First-principles data

Formula & Symmetry & Case & Functional & Remark & Result & observed \\
\hline
TiPtSe$_2$Te$_2$ & No. 164 & - & DFT-PBEsol & - & density of states within about 0.4 eV of the Fermi level 0.599 states/eV per atom; largest spin moment on one atom 0.000 μB & - \\
ilmenite sodium metabismuthate & No. 148 & point defect $\mathrm{Cd_{Na}}$, 1 in 6 & DFT-r2SCAN & - & calculated gap between filled and empty levels 0.000 eV & - \\
Na$_2$TaNbO$_6$ & No. 146 & - & DFT-PBE & - & mean electron effective mass 0.77 electron masses & - \\
CoNiSi$_4$ & No. 166 & point defect $\mathrm{Cu_{Ni}}$, 1 in 4 & optB88-vdW & - & density of states within about 0.4 eV of the Fermi level 0.196 states/eV per atom & - \\
platinum(IV) fluoride & No. 43 & - & DFT-PBEsol & - & volume 12.8 Å³ per atom & volume 12.71 Å³/atom (293 K, diffraction) \\
MnVO4 & Cmmm & neutral Mn vacancy, 24-atom cell, from the pure elements & DFT-PBEsol & - & formation energy 4.70 eV & - \\
YAl$_2$N$_3$ & No. 164 & neutral point defect $\mathrm{V_{Y}}$, 24-atom cell & DFT-PBE & doubtful: the moment doesn't fit the electron count, so bands are partly filled on this k-mesh & calculated widest gap near the Fermi level 0.745 eV; calculated gap between filled and empty levels 0.000 eV & - \\
PdNb$_2$S$_6$ & No. 12 & two-dimensional (2D) nanosheet, 1 layer & revPBE & - & work function 5.58 eV & - \\